| Compound | Space group | Case | Method | Remark | IP [eV] | lab value |
|---|---|---|---|---|---|---|
| TaVO₅ (tantalum vanadium oxide) | P4/n, tetragonal | (100) slab, 10.2 Å thick film | WC | doubtful: the cell's symmetry or starting geometry may have kept it from a lower structure | 7.2 | - |
| SnSi₈C(010) | Cm, monoclinic | 3.7 Å thick film | HSE | - | 5.5 | - |
| Sn₂GeSiO₈(010) | Imm2, orthorhombic | 9.7 Å thick film | GGA-PBEsol | - | 7.0 | - |
| NaAsS₂(001) | C2/c, monoclinic | 11.0 Å thick film | r²SCAN | - | 5.3 | - |
| GaS (gallium sulfide) | C2/m, monoclinic | isolated sheet, number of layers: 1 | DFT-LDA | - | 6.2 | GaS (P63/mmc): ionisation energy 6.5 eV |
| Mg2SeI2 | R-3m | sheet, 2 layers | rMS-RPBEl | - | 6.2 | - |
| CdZn₂Se₃ (cadmium zinc selenide) | P31m, trigonal | (101̄0) slab, 12.2 Å thick film | r²SCAN | - | 5.9 | - |
| Al₆AsSb₅(100) | C2, monoclinic | 12.9 Å thick film | PBEsol+D3 | - | 4.8 | - |
| ZrS₂Br₂ | - | Cl-for-Br substitution (Cl_Br) in a sheet, Cl doping level: 3.57% | WC | doubtful: the result may have an error that comes from the set-up or the analysis | 6.1 | - |
| SnGe₈C(112̄0) | R3m, rhombohedral | 3.9 Å thick film | HSE | - | 4.5 | - |
| LuCa₂SbO₆(112̄0) | R3̄, rhombohedral | 5.7 Å thick film | r²SCAN | - | 5.6 | - |
| PdF₄ (palladium fluoride) | Fdd2, orthorhombic | (100) slab, 6.9 Å thick film | r²SCAN | - | 9.0 | - |
| ceria (CeO2) | Fm-3m | (111) surface, 12.5 Å film | GGA-PBEsol | - | 6.3 | CeO2 (Fm-3m): ionisation energy 7.55 eV (film, (111) face, photoelectron spectroscopy) |
| Cu2ZrS3 | C2/m | (001) surface, 6.4 Å film | r²SCAN | - | 4.6 | - |
| SnGeSTe | Pm, monoclinic | isolated sheet, 2-layer slab | rVV10 | doubtful | 5.1 | - |
| CsLiCdTe₂ (cesium lithium cadmium telluride) | I4̄m2, tetragonal | (100) slab, 4.6 Å thick film | GGA-PBEsol | - | 4.6 | - |